Formula	Symmetry	System	Method	Remark	Result	experiment
tetragonal ZnNaSb(100) surface	No. 129	11.0 Å film	DFT-r2SCAN	-	⟨dNN⟩ 2.836 Å; vertical distance between the film's topmost and bottommost nuclei 9.222 Å; shortest interatomic distance 2.602 Å	-
hexagonal close-packed Li	-	substitutional Zn, 1 in 36	DFT-PBE	-	substitution energy -0.43 eV	-
monoclinic AlGa2As2Sb(010) surface	No. 8	8.4 Å film	DFT-PBE	-	⟨dNN⟩ 2.509 Å; vertical distance between the film's topmost and bottommost nuclei 7.074 Å; shortest interatomic distance 2.454 Å	-
orthorhombic CoB(010) surface	No. 62	4.6 Å film	DFT-PBEsol	-	surface formation energy 3.48 J/m^2	-
Ta2TiC3	C2/m	(100) surface, 13.2 Å film	DFT-PBEsol	-	⟨dNN⟩ 2.147 Å; vertical distance between the film's topmost and bottommost nuclei 11.08 Å; shortest interatomic distance 2.065 Å	-
orthorhombic NbTaN2	No. 44	neutral native N interstitial, 32-atom cell	DFT-PBE	-	density of states within about 0.4 eV of the Fermi energy 0.136 states/eV per atom	-
chalcopyrite AlAgSe2(110) surface	-	4.3 Å film	DFT-r2SCAN	-	calculated band gap Eg 3.04 eV	bulk AlAgSe2 (chalcopyrite, I-42d): band gap 2.55 eV
Ta2AsP	Imm2	(010) surface, 5.0 Å film	DFT-r2SCAN	-	calculated band gap Eg 0.00 eV	-
Nb2Mo2CN3	P3m1	neutral C-on-N antisite (site 2 of 3), 32-atom cell	DFT-PBE	-	density of states within about 0.4 eV of the Fermi energy 0.275 states/eV per atom	-
cubic ZnAg3	No. 221	neutral Zn vacancy, 32-atom cell	DFT-PBEsol	-	density of states within about 0.4 eV of the Fermi energy 0.288 states/eV per atom	-
orthorhombic Cu2Ni	No. 69	-	EAM (force field)	-	atomic volume 11.5 Å³/atom	-
tetragonal NbTi(110) surface	No. 141	4.6 Å film	DFT-PBEsol	-	surface formation energy 2.04 J/m^2	-
tetragonal In2Pt8As	No. 123	Pb atom occupying an In lattice site, 1 in 8	DFT-r2SCAN	-	cell length a 4.017 Å; c lattice constant 11.23 Å; ⟨dNN⟩ (dopant site, 12-fold coordination) 2.891 Å; per-atom volume change ΔV/V0 0.548 %	-
monoclinic Sn3GeSi2N8	No. 6	neutral Si vacancy (site 1 of 2), 28-atom cell	r²SCANh	doubtful: the moment doesn't fit the electron count, so bands are partly filled on this k-mesh	calculated maximum gap around the Fermi energy 0.351 eV; calculated highest occupied to lowest unoccupied eigenvalue gap 0.000 eV; net magnetic moment of the simulation cell (spin only) 3.25 μB; maximum local spin moment 0.869 μB	-
rhombohedral NbTaLiNaO6	No. 146	-	DFT-r2SCAN	doubtful: it includes the strain energy of another functional's geometry	ΔH_mix relative to NaLiNb2O6 (R3) and NaLiTa2O6 (R3) 2.959 meV atom⁻¹	-
tetradymite-type Sb2SeTe2	No. 166	atomically thin sheet, 3 layers	PBEsol+D3(BJ)	-	calculated Eg^dir 0.270 eV	bulk Sb2SeTe2 (R-3m): band gap 0.34 eV (296 K, optical transmission)
tetragonal Al5P3Sb2	No. 119	neutral P vacancy (site 1 of 2), 30-atom cell, from the pure elements	MACE-MPA-0 (machine-learned potential)	-	E_f 3.56 eV	-
YPtSb	F-43m	neutral Sb-on-Y antisite, 24-atom cell, from the pure elements	DFT-PBE	doubtful: it includes the strain energy of another functional's geometry	E_f 3.45 eV	-
trigonal In4TeSe2S	No. 156	neutral S antisite on the Te site, 32-atom cell	r²SCAN+rVV10	-	calculated maximum gap around the Fermi energy 0.652 eV; calculated highest occupied to lowest unoccupied eigenvalue gap 0.652 eV	-
RbNiCl3	P63/mmc	-	DFT-PBEsol	-	magnetization M 0.40 Bohr magnetons per atom	-
Na3Bi	Fm-3m	-	PET-MAD-S 1.6 (machine-learned potential)	-	atomic volume 27.4 Å³/atom	-
monoclinic ScGaO3	No. 8	-	DFT-PBEsol	-	calculated density 4.849 g/cm^3; ⟨dNN⟩ 1.942 Å; cell length a 11.76 Å; unit cell dimension b 3.087 Å; c lattice constant 6.408 Å; lattice angle β of the conventional cell 106.7 °	-
δ-WN	P-6m2	neutral W vacancy, 36-atom cell	DFT-PBEsol	-	average outward breathing displacement of the defect's nearest neighbours 0.043 Å; maximum change in position of a host atom 0.146 Å	-
MoS2	-	atomically thin sheet	AM05	-	ionization potential (IP) 5.81 eV	-
CaMgF4	Cmmm	-	LAK	-	calculated Eg^dir 7.173 eV	-
orthorhombic AlB2P3(110) surface	No. 36	5.2 Å film	PBE0@PBE	-	calculated band gap Eg 2.26 eV	-
Zn6SeSTe4	C222	-	DFT-PBE	-	average bond length from Se to its 4 closest atoms 2.545 Å	-
monoclinic Al3GaScYN6	No. 5	-	DFT (LDA)	-	atomic volume 9.8 Å³/atom	-
tetragonal Cr4AlCuS8	No. 119	Cd atom occupying a Cr lattice site, 1 in 8	DFT-PBE	-	cell length a 7.102 Å; c lattice constant 10.03 Å; ⟨dNN⟩ (dopant site, 6-fold coordination) 2.620 Å; per-atom volume change ΔV/V0 2.270 %	-
rock-salt YS	Fm-3m	(001) surface, 11.1 Å film	LDA (VWN)	-	density of states within about 0.2 eV of the Fermi energy 0.520 states/eV per atom	-
triclinic Al2GaInY2N6	No. 1	neutral In antisite on the Y site (site 1 of 2), 36-atom cell	DFT-PBE	-	average outward breathing displacement of the defect's nearest neighbours -0.057 Å; maximum change in position of a host atom 0.117 Å	-
rhombohedral NiCoSi4	No. 166	Ir atom occupying a Ni lattice site, 1 in 4	DFT (LDA)	doubtful: it includes the strain energy of another functional's geometry	substitution energy 0.16 eV	-